Crystal & Symmetry & Case & Method & Result & expt. \\
\hline
Ge₃HfO₈ & Immm, No. 71 & -0.75% uniaxial strain along [010] & DFT-PBEsol & longest O bond length in the first coordination shell 2.039 Å; mean transverse normal strain 0.144 % & - \\
ScGaO3 & P63/mmc & +2.4% biaxial strain in the (11-20) plane & PET-OMat-S (machine-learned potential) & atomic volume 11.7 Å³/atom & - \\
ε-FeSi & P2₁3, No. 198 & - & GLLB-SC & theoretical band gap 0.38 eV & band gap = 0.07 eV (cubic B20, single crystal, infrared reflectivity) \\
Hg₃SSeTe & P3m1, No. 156 & -0.8% biaxial strain in the (0001) plane & Stillinger-Weber (force field) & atomic volume 28.5 Å³/atom & - \\